DFT results

Fm-3m SrTe(100) on Pm-3m CsPbF3(100) by r²SCAN+rVV10 → work of separation 0.637 J/m^2, shortest distance across the interface 2.52 Å, interface dipole potential step ΔV 2.54 eV
Si–GeSn (9.375% Sn) heterointerface (substrate: Si0.9375Sn0.0625(001)) by HSE06 + SOC → conduction band offset (Ge0.90625Sn0.09375 relative to Si) 0.515 eV, valence band offset (Si relative to Ge0.90625Sn0.09375) -1.11 eV, computed energy gap of Si 0.918 eV, computed energy gap of Ge0.90625Sn0.09375 0.328 eV
InGaAs (81.25% In)–In0.1875Al0.75Ga0.0625As0.5Sb0.5 heterointerface (substrate: In0.75Al0.25As(001)) by HSE06 + SOC → conduction band offset (In0.1875Al0.75Ga0.0625As0.5Sb0.5 relative to In0.8125Ga0.1875As) 1.18 eV, valence band offset (In0.8125Ga0.1875As relative to In0.1875Al0.75Ga0.0625As0.5Sb0.5) 0.00196 eV, computed energy gap of In0.8125Ga0.1875As 0.406 eV, computed energy gap of In0.1875Al0.75Ga0.0625As0.5Sb0.5 1.59 eV
Mg11Cu2S12 [P-3m1] by r2SCAN meta-GGA → bulk modulus 80 GPa
Co2DySi2 [I4/mmm] by the RPA on the volume (on r²SCAN's orbitals) → V0 (RPA) 14.54 Å³/atom; vs measured: volume 14.71 Å³/atom (diffraction)
cubic ZnS(110) with a TiN(100) overlayer by r²SCAN+rVV10 (remark: this method failed a lab check: work of separation) → work of separation 0.616 J/m^2
Co3Si5P [P-3m1] by r2SCAN meta-GGA → first-step mass gain due to Cu uptake 170.3 %
R-3m NaHF2(01-12) on Ia-3 Sc2O3(110) by r²SCAN+rVV10 with HSE06 band edges → valence band offset (NaHF2 relative to Sc2O3) -3.86 eV, conduction band offset (NaHF2 relative to Sc2O3) -0.130 eV
MgO(100)/Rh2S3(100) junction by r²SCAN+rVV10 with HSE06 band edges → valence band offset (MgO relative to Rh2S3) -1.87 eV, conduction band offset (MgO relative to Rh2S3) 3.68 eV
Fe3Mn2Si [P63/mmc] by r2SCAN meta-GGA (remark: the magnetic order is undecided) → net spin moment 0.00 μ_B/atom
ZnOsHf2 [Fm-3m] by r2SCAN meta-GGA → average volume per atom 17.5 Å³/atom
Hf3Y on ZrO2 by r²SCAN with HSE06 band edges (remark: a learned potential made the glass; doubtful) → hole injection barrier 4.30 eV
(110) GaP surface by r2SCAN meta-GGA → IP 5.54 eV; vs measured: ionisation energy 5.95 eV ((110) face)
MgO(100)/hexagonal CuI(10-10) junction by r²SCAN+rVV10 with HSE06 band edges → valence band offset (MgO relative to CuI) -1.21 eV, conduction band offset (MgO relative to CuI) 2.89 eV
Immm CsO(011) on Pm-3m CsPbF3(100) by r²SCAN+rVV10 → work of separation 0.361 J/m^2, shortest distance across the interface 2.64 Å, interface dipole potential step ΔV -1.19 eV
NaNbO3–NaSbO3 heterointerface (substrate: LaAlO3(001)) by a dielectric-dependent hybrid + SOC → valence band offset (NaNbO3 relative to NaSbO3) 0.834 eV, computed energy gap of NaNbO3 3.53 eV, computed energy gap of NaSbO3 4.08 eV